When Ca2SiSe4 [Pnma] is calculated with DFT-HSE06, the calculated least direct gap is 3.46 eV.
We ran DFT-HSE06 on CaIn2O4 [Fd-3m] and found that its calculated least direct gap is 3.57 eV and its calculated band gap with spin-orbit coupling is 3.56 eV. In the lab, CaIn2O4 (orthorhombic, Pnma) shows a band gap of 3.88 eV (powder, diffuse reflectance).
We ran DFT-HSE06 on K3Nb(O2)4 [I-42m] and found that its calculated least direct gap is 4.78 eV, its calculated band gap with spin-orbit coupling is 4.64 eV, its density is 3.01 g/cm³ and its energy above competing phases is 98 meV/atom.
When MgZn2Se3 [Imm2] is calculated with DFT-HSE06, the calculated least direct gap is 2.82 eV and the calculated band gap with spin-orbit coupling is 2.69 eV.
We ran DFT-HSE06 on Mg2HgTe3 [I-4m2] and found that its calculated least direct gap is 1.81 eV.
When Sr2YSbO6 [P2_1/c] is calculated with DFT-HSE06, the calculated least direct gap is 5.92 eV, the calculated band gap with spin-orbit coupling is 5.86 eV, the density is 5.73 g/cm³ and the energy above competing phases is -63 meV/atom.
We ran HSE06+D3 on HgGaSbTe [R3m] and found that its calculated least direct gap is 0.43 eV, its calculated band gap with spin-orbit coupling is 0.15 eV, its density is 7.12 g/cm³ and its energy above competing phases is 20 meV/atom.
We ran DFT-HSE06 on GeSi2Se6 [Fdd2] and found that its calculated least direct gap is 2.79 eV and its calculated band gap with spin-orbit coupling is 2.78 eV.